Computed values

MgSbSr (#139); PBEsol; volume per atom 28.8 Å3/atom
CoInNi2Sb (#156); vdW-DF-cx; volume per atom 15.3 Å3/atom
B3ReU (#194), [11-20] axis strained uniaxially by +1.6%; rMS-RPBEl; volume per atom 11.3 Å3/atom; vs experiment: unstrained B3ReU (P63/mmc): volume 11.40 Å³/atom (diffraction)
Fe2Mn2NiPdPt2 (#12); HSE06 (remark: doubtful: it relaxed to a cell whose proportions differ from the given one's by over 8%); volume per atom 14.5 Å3/atom
Co4FeW3 (#139); PBEsol; volume per atom 12.1 Å3/atom
NSc2TiZn (#123); PBEsol; volume per atom 15.3 Å3/atom
HfSb (P63/mmc); rVV10; volume per atom 25.2 Å3/atom
In8P2As4BiSb (I-42m); PBEsol; volume per atom 29.3 Å3/atom